Ti3MoCN in Imm2, -1.5% uniaxial strain along [010]; AM05; DOS near E_F (about ±0.2 eV): 0.531 states/eV per atom
AlBN2 in No. 187; rev-vdW-DF2; volume per atom: 11.3 Å³ per atom
WMoS2Se2, ultrathin sheet, +3.2% uniaxial strain along a shortest lattice vector, other dimensions held; GFN1-xTB (tight binding); energy difference ΔE with respect to the unstrained lattice: 8.810 meV per atom; 2D uniaxial stress σ (positive in tension): 2.736 N/m
aktashite (Cu6Hg3As4S12), +3% uniaxial strain along [0001]; GGA-PBEsol; energy difference ΔE with respect to the unstrained lattice: 4.586 meV per atom; applied uniaxial stress (σ > 0 for tension): 2.485 GPa
Cd3Zn5 in Pmm2, at 12 GPa; GGA-PBEsol; maximum first-shell bond length around cadmium: 2.829 angstrom; relative volume change: -11.13 %
Zr2CN in P4/mmm, -1.5% biaxial strain in the (100) plane; PET-MAD-S 1.6 (machine-learned potential); volume per atom: 12.3 Å³ per atom
cubic Rb2KFeF6; GGA-PBE; volume per atom: 18.4 Å³ per atom [measured: volume = 17.44 Å³/atom (293 K, diffraction)]
Fe5Co2PdNi2 in No. 123, at 6 GPa; LDA (VWN); net magnetization: 1.86 Bohr magnetons per atom
ScInSe3 in Cm; MACE-MPA-0 (machine-learned potential); formation energy: -1.06 eV atom⁻¹
TiSi3C4 in R3m; GGA-PBEsol; K_0: 205 GPa
YGaN2 in No. 166; GGA-PBEsol; average electron effective mass: 0.40 mₑ
3R-GaSe, +3% biaxial strain in the (0001) plane, other dimensions held; PBE+D3(BJ) (remark: without LO-TO splitting); highest Γ-point phonon frequency: 295 cm-1 [measured: unstrained GaSe (γ, R3m): highest zone-centre phonon = 307.4 cm⁻¹ (single crystal, 298 K, A1 mode, Raman scattering)]